First-principles data

[PBE] MnP-type NiSi [Pnma]: lattice constant a = 5.190 Å, lattice constant b = 3.359 Å, lattice constant c = 5.625 Å, density = 5.878 g/cm³, mean distance to the nearest neighbour = 2.289 Å, shortest distance between two atoms = 2.289 Å [experiment: a = 5.175, b = 3.332, c = 5.609 Å (diffraction, on the paper's own axes), density 5.93 g/cm³]
[PBE] monoclinic Si₃Se₂O₄ [#5]: lattice constant a = 5.296 Å, lattice constant b = 10.44 Å, lattice constant c = 5.921 Å
[r2SCAN] HfTa2C3 [I4/mmm], Zr substituting for Hf, 1 in 5: lattice constant a = 3.199 Å, lattice constant c = 13.55 Å, mean distance from the doped site to its 6 nearest neighbours = 2.288 Å, change in volume per atom = 0.326 %
[r2SCAN] orthorhombic TiNbGe₄ [#22], niobium-site tantalum (Ta(Nb)), with 25% tantalum: lattice constant a = 5.022 Å, lattice constant b = 8.680 Å, lattice constant c = 8.806 Å, mean distance from the doped site to its 10 nearest neighbours = 2.800 Å, change in volume per atom = 0.023 %
[PBE] tetragonal Sr₃HfTi₂O₉ [#123]: lattice constant a = 4.026 Å, lattice constant c = 11.98 Å
[r2SCAN] BaAlSi [P-6m2], Ga substituting for Si, 12.5% Ga: lattice constant a = 4.326 Å, lattice constant c = 5.202 Å, mean distance from the doped site to its 3 nearest neighbours = 2.495 Å, change in volume per atom = 0.932 %
[PBE] Si3Ge3N8 [Pm]: lattice constant a = 7.866 Å, lattice constant b = 3.014 Å, lattice constant c = 7.896 Å, β of the conventional cell = 119.7 °
[PBEsol] GaAl4P5 [I-4]: lattice constant a = 8.641 Å, lattice constant c = 5.465 Å, density = 2.707 g/cm³, mean distance to the nearest neighbour = 2.364 Å, shortest distance between two atoms = 2.361 Å
[r2SCAN] CdZn3O4 [P3m1], N substituting for O (site 3 of 8), 1 in 24: lattice constant a = 3.298 Å, lattice constant c = 21.76 Å, mean distance from the doped site to its 4 nearest neighbours = 1.952 Å, change in volume per atom = -0.041 %
[PBEsol] MoSSe, ultrathin sheet: lattice constant a = 3.202 Å, mean distance to the nearest neighbour = 2.435 Å, height between the outermost atoms = 3.225 Å, mean distance from Mo to its 6 nearest neighbours = 2.454 Å
[PBE] trigonal Ba₃SrNb₂O₉ [#164]: lattice constant a = 6.007 Å, lattice constant c = 7.753 Å
[PBEsol] YNi5 [P6/mmm], Fe substituting for Ni (6-fold site), 10% Fe: lattice constant a = 4.831 Å, lattice constant c = 3.899 Å, mean distance from the doped site to its 6 nearest neighbours = 2.390 Å, change in volume per atom = 0.942 %
[r2SCAN] monoclinic La₃Al₁₁ [#12]: lattice constant a = 13.86 Å, lattice constant b = 10.07 Å, lattice constant c = 4.430 Å
[r²SCAN+D3(BJ)] MoSeTe [R3m], P substituting for Te, 1 in 16: lattice constant a = 3.418 Å, lattice constant c = 20.08 Å, mean distance from the doped site to its 3 nearest neighbours = 2.411 Å, change in volume per atom = -1.153 %
[PBE] orthorhombic InSb [#36], indium-site titanium (Ti(In)), 6.25% Ti doping, +3.6% biaxial strain in the (112̄0) plane: lattice constant a = 4.564 Å, lattice constant b = 8.365 Å, lattice constant c = 7.946 Å, mean distance from the doped site to its 4 nearest neighbours = 2.772 Å, change in volume per atom = -0.650 %
[PBE] defect chalcopyrite ZnIn₂Se₄, ε_biaxial = -1%, strain plane (001): lattice constant a = 5.751 Å, lattice constant c = 11.88 Å [experiment: unstrained ZnIn2Se4 (defect chalcopyrite, I-4): a = 5.711, c = 11.42 Å (298 K)]
[PBE+D3(BJ)] monoclinic ZrSnTe₄ [#10]: lattice constant a = 6.344 Å, lattice constant b = 3.904 Å, lattice constant c = 7.332 Å, density = 6.587 g/cm³, mean distance to the nearest neighbour = 2.898 Å, β of the conventional cell = 90.77 °
[PBE+D3(BJ)] trigonal TiSn₂S₃Se₃ [#156], tin-site antimony (Sb(Sn)) (site 2 of 2), 1 out of 8: lattice constant a = 3.666 Å, lattice constant c = 17.60 Å, mean distance from the doped site to its 6 nearest neighbours = 2.674 Å, change in volume per atom = 0.057 %
[PBEsol] LaC2, (001) film, about 13 Å thick: lattice constant a = 3.892 Å, mean distance to the nearest neighbour = 1.709 Å, height between the outermost atoms = 11.01 Å
[PBEsol] monoclinic TiSi₂ [#15], silicon-site aluminum (Al(Si)) (12-fold site), 1 out of 20: lattice constant a = 3.530 Å, lattice constant b = 13.33 Å, lattice constant c = 3.578 Å, mean distance from the doped site to its 12 nearest neighbours = 2.749 Å, change in volume per atom = 0.508 %
[PBEsol] cubic Cr₃Ga [#223], gallium-site silicon (Si(Ga)), 1 out of 8: lattice constant a = 4.524 Å, mean distance from the doped site to its 12 nearest neighbours = 2.505 Å, change in volume per atom = -0.634 %
[PBE] rhombohedral AlCu [#166], aluminum-site iron (Fe(Al)), 1 out of 16: lattice constant a = 2.745 Å, lattice constant c = 12.49 Å, mean distance from the doped site to its 12 nearest neighbours = 2.651 Å, change in volume per atom = -1.752 %
[PBEsol] rhombohedral GaAlO₃ [#161], gallium-site germanium (Ge(Ga)), 1 out of 8: lattice constant a = 4.912 Å, lattice constant c = 13.23 Å, mean distance from the doped site to its 6 nearest neighbours = 2.073 Å, change in volume per atom = 1.066 %
[r²SCAN+D3(BJ)] trigonal In₃GaTe₂Se₂ [#156], indium-site cadmium (Cd(In)) (next to 1 In and 3 Te), 1 out of 12: lattice constant a = 4.103 Å, lattice constant c = 17.01 Å, mean distance from the doped site to its 4 nearest neighbours = 2.786 Å, change in volume per atom = -1.100 %